DFT results

According to SevenNet-l3i5 (machine-learned potential), Zn$_{2}$CdSSe$_{2}$ (space group Cm) has a V/N of 24.3 A^3/atom.
According to DFT-r2SCAN, Li3Hg2In3S8 (space group P-4) has a V/N of 23.6 A^3/atom.
At the SOGGA11 level, In$_{5}$Zn$_{2}$Zr$_{2}$Hf$_{2}$ (space group Pm) shows a V/N of 21.9 A^3/atom.
According to DFT-r2SCAN, Au2CuSn3 (space group Cmcm) has a V/N of 21.6 A^3/atom.
At the DFT-PBEsol level, Ho$_{2}$CN$_{2}$O$_{2}$ (space group P-3m1) shows a V/N of 13.5 A^3/atom.
According to DFT-HSE06, In$_{8}$AuAg$_{3}$ (space group Ibam) has a V/N of 22.7 A^3/atom.
At the r2SCAN+SOC level, Ga$_{3}$CdZn$_{2}$V (space group C2/m) shows a V/N of 16.6 A^3/atom.
According to DFT-PBEsol, TaTi$_{2}$Ge$_{2}$ (space group P4/mbm) has a V/N of 15.7 A^3/atom.
According to DFT-r2SCAN, Al$_{9}$W$_{2}$Ti (space group Fmmm) has a V/N of 15.0 A^3/atom.
According to DFT-r2SCAN, W$_{2}$Tl$_{2}$BaO$_{8}$ (space group R-3m) has a V/N of 18.2 A^3/atom.
According to BLYP, KNCO (space group R3m) has a V/N of 21.1 A^3/atom.
At the DFT-r2SCAN level, Pd8AuIn2 (space group C2/m) shows a V/N of 16.0 A^3/atom.
At the DFT-PBEsol level, Ga$_{13}$C$_{2}$ (space group R-3m) shows a V/N of 19.3 A^3/atom.
According to r2SCAN+D3(BJ), Bi$_{5}$SbTe$_{4}$S$_{5}$ (space group Cm) has a V/N of 30.0 A^3/atom.
According to DFT-HSE06, ZrHf$_{2}$SiC$_{4}$ (space group P3m1) has a V/N of 14.6 A^3/atom.
At the MACE-MPA-0 (machine-learned potential) level, Mn3GeC (space group I4/mcm) shows a V/N of 11.2 A^3/atom. In experiments on Mn3GeC (I4/mcm), the volume is 11.68 Å³/atom (diffraction).
According to PET-OMAD-S (machine-learned potential), BaLa2Ru6Sb6 (space group Fmmm) has a V/N of 22.0 A^3/atom.
According to DFT-PBEsol, AuMgO$_{2}$ (space group Cmmm) has a V/N of 11.9 A^3/atom.
According to MACE-MPA-0 (machine-learned potential), Pt$_{5}$NiAl$_{9}$ (space group R3) has a V/N of 15.8 A^3/atom.
According to PET-OMat-S (machine-learned potential), SnSi$_{3}$Ge$_{2}$C$_{2}$ (space group Pm) has a V/N of 16.1 A^3/atom.
According to PET-OMAD-S (machine-learned potential), TiAgIn (space group P63/mmc) has a V/N of 18.1 A^3/atom.
At the DFT-PBEsol level, GaIn$_{3}$As$_{4}$ (space group Amm2) shows a V/N of 28.3 A^3/atom.
At the r2SCAN+SOC level, AuSr$_{6}$Ba$_{2}$ (space group Fm-3m) shows a V/N of 53.7 A^3/atom.
At the DFT-r2SCAN level, NbMo6 (space group R-3m) shows a V/N of 16.0 A^3/atom.
At the HSE06+D3 level, CoC$_{4}$N$_{2}$H$_{8}$O$_{4}$ (space group C2/m) shows a V/N of 8.6 A^3/atom. Experiment gives CoC4N2H8O4 (C2/m) a volume of 8.70 Å³/atom (120 K, diffraction).
At the WC level, YNaK$_{2}$Cl$_{6}$ (space group R-3) shows a V/N of 28.5 A^3/atom.
According to PET-OMat-S (machine-learned potential), PbCa$_{2}$Ba (space group Cmcm) has a V/N of 41.3 A^3/atom.
According to rVV10, HfSSe (space group C2/m) has a V/N of 24.3 A^3/atom.
According to DFT-r2SCAN, Al$_{3}$Cu$_{2}$Rh (space group P-3m1) has a V/N of 13.0 A^3/atom.
According to DFT-PBEsol, Tl2Cu2HfS4 (space group C2/m) has a V/N of 20.1 A^3/atom.
According to r2SCAN+SOC, Rh6Al2B (space group Fm-3m) has a V/N of 13.2 A^3/atom.
At the DFT-PBEsol level, Ga$_{2}$In$_{3}$Sb$_{5}$ (space group I-4m2) shows a V/N of 32.1 A^3/atom.